Sn$_2$P$_2$Se$_6$ (space group Pc, #7)
functional: r2SCAN+rVV10
bulk modulus B$_0$: 22 GPa

CaPd$_5$ (space group P6/mmm, #191)
functional: r2SCAN
hyperbolic window width: 0.00 eV
mean ε2 over 800–2500 nm (interband only, no Drude term): 39

C$_{34}$H$_{44}$ (space group P-1, #2)
functional: r2SCAN + SOC
valence-band spin splitting: 0.00 meV
α (VB spin splitting): 0.00 eV Å
spin splitting of the conduction band: 0.00 meV
conduction-band spin-splitting constant α: 0.00 eV Å

Tl2Ac2US6 (space group C2/m)
functional: r2SCAN+rVV10 shifted to the HSE06 gap
n$_∞$: 2.24
high-frequency dielectric constant ε$_∞$: 5.01
589 nm refractive index: 2.33
optical anisotropy Δn in the long-wavelength limit: 0.075
589 nm birefringence: 0.090
direct-transition absorption onset at α = 1 × 10⁴ cm⁻¹: 2.76 eV

Ag$_3$(PO$_4$)$_2$ (space group P-1, #2)
functional: r2SCAN
magnetic moment: 0.00 μB/atom

La$_4$Au$_3$Ge (space group Pmm2, #25)
functional: r2SCAN
magnetization: 0.015 T
Fermi-level spin polarization: 2 %

KBaNbS$_4$ (space group Pnma, #62)
functional: r2SCAN+rVV10
energy separation between the two highest valence bands: 0.00 eV

Sr(SCN)$_2$ (space group C2/c, #15)
functional: HSE06
calculated electronic band gap: 5.01 eV

ScVO$_4$ (space group P2$_1$/c, #14)
functional: HSE06
calculated E$_g$^dir: 2.35 eV
calculated energy gap including spin-orbit interaction: 2.19 eV
expt.: ScVO4 (I41/amd): optical gap 3.49 eV (77 K, lowest band of the luminescence excitation spectrum)

AuCu3-type NpGa$_3$
functional: r2SCAN
real dielectric function ε$_1$(633 nm): -5.4
imaginary dielectric function ε$_2$(633 nm): 38

Zr$_2$NbGa$_2$ (space group P4/mbm, #127)
functional: r2SCAN
density of states at the Fermi energy: 0.73 per eV per atom

Ba$_3$Zn$_9$In$_2$ (space group Immm, #71)
functional: r2SCAN
ΔH$_f$: -0.20 eV atom⁻¹

PrCoAl4 (space group Pmma)
functional: r2SCAN
mean Pr Bader volume: 21.6 Å^3
mean Co Bader volume: 30.4 Å^3
mean Al Bader volume: 13.6 Å^3

MgRuIn$_4$ (space group I4/mcm, #140)
functional: r2SCAN
shear modulus of elasticity: 15.3 GPa
modulus of elasticity in tension: 42.9 GPa
Poisson's coefficient ν: 0.40
ρ$_{calc}$: 7.46 g/cc
bulk modulus: 72.2 GPa
A^U: 2.0

RhIn$_6$Bi$_2$ (space group P-62m, #189)
functional: r2SCAN+rVV10
DOS at E$_F$ with SOC: 0.43 per eV per atom

PmCl$_3$ (space group P6$_3$/mmc, #194)
functional: r2SCAN+rVV10
remark: 4f levels left out
energy above the convex hull: 195 meV atom⁻¹
ρ$_{calc}$: 3.22 g/cc
expt.: PmCl3 (hexagonal, P63/m): density 4.23 g/cm³ (298 K, X-ray density)